* Ru3RhCo2Al6 (No. 10): PBEsol unit cell dimension a 6.553 angstrom, lattice constant b 2.930 angstrom, lattice parameter c 8.290 angstrom, crystallographic density Dx 7.542 g/cm^3, mean distance to the closest neighbouring atom 2.512 angstrom, lattice parameter β (conventional cell) 108.4 °
* AsPTe3 (No. 12), sheet, N = 3 layers: r2SCAN+D3(BJ) CBM depth below vacuum 4.14 eV
* TiNiGe2 (No. 31), (010) surface plane, 11.8 Å thick film: r²SCAN DOS within ~0.2 eV of EF 0.496 states/eV per atom
* Pd2SeTe (No. 187), (11-20) surface plane, 4.1 Å thick film: SevenNet-l3i5 (machine-learned potential) surface energy 0.12 J/m2
* InAlN2 (No. 160): PBE unit cell dimension a 3.331 angstrom, lattice parameter c 16.57 angstrom, crystallographic density Dx 5.314 g/cm^3, mean distance to the closest neighbouring atom 1.967 angstrom, minimum atomic pair distance r_min 1.874 angstrom
* IrCoNiSi6 (Imm2): PBEsol calculated band gap 0.00 eV
* zinc-blende GaAs (No. 216): WC calculated band gap 0.42 eV; vs experiment: band gap 1.42 eV (zincblende, 297 K, earlier measurement quoted from literature)
* HfSnSe4 (No. 164), neutral hafnium-on-tin antisite defect, 24-atom simulation cell, with respect to the elemental phases: PBE+D3(BJ) formation energy E_f -2.40 eV
* Mg4CdS5 (No. 119): PBE hole eff. mass (directional harmonic avg.) 0.756 m_e
* MoPt2, (001) film, ≈12 Å thick, Pt → Ni substitution at the outermost Pt sites: PBE DOS within ~0.2 eV of EF 1.035 states/eV per atom
* Ta2WVO8 (No. 10): LDA DOS within ~0.4 eV of EF 0.515 states/eV per atom, spin polarization near EF 26.43 %, largest atomic spin magnetic moment 1.163 μ_B
* WMoGe2Si2 (No. 12), (100) surface plane, 8.1 Å thick film: PET-MAD-S 1.6 (machine-learned potential) surface energy 1.64 J/m2
* TaPtSi2 (Pmn21), (100) surface, 7.0 Å film: PBEsol surface energy 1.95 J/m2
* ThBi2 (No. 129), (100) surface plane, 4.5 Å thick film: PBEsol calculated band gap 0.00 eV
* Si5GeN8 (No. 6), substitutional oxygen impurity at the nitrogen site (site 5 of 8), 1 out of 16: r²SCAN substitution energy 1.33 eV
* Mn3Ir (P63/mmc), (0001) surface, 4.0 Å film: PBE (remark: doubtful) DOS within ~0.2 eV of EF 1.081 states/eV per atom